Computed values

Calculations on NaMgSb (P4/nmm) with DFT-r2SCAN yield an atomic volume of 27.4 A^3/atom. In the lab, it shows a volume of 27.57 Å³/atom (diffraction).
Calculations on AgTe2 (silver telluride) (C2/m, #12) with r2SCAN+rVV10 yield a net magnetization of 0.00 μB per atom.
Calculations on Ti4Ni2C (Fd-3m) (double counting: fixed, bands: pbesol, kelvin: 600) with PBEsol+DMFT at 600 K with a fixed double counting, paramagnetic yield a DMFT-calculated electronic gap of the paramagnet of 0.0 eV, a DMFT mass renormalization of 1.24, a Sommerfeld constant per formula unit calculated within DMFT of 20.8 mJ/(mol K²), a largest PM-state long-lived site magnetic moment along one axis calculated with DMFT of 0.17 μB and a largest DMFT instantaneous on-site magnetic moment (z component) of 1.66 μB.
Calculations on the Fe-Co-Ga compound Fe3CoGa (Cm, #8) with DFT-r2SCAN yield a formation energy per atom of -0.12 eV atom⁻¹.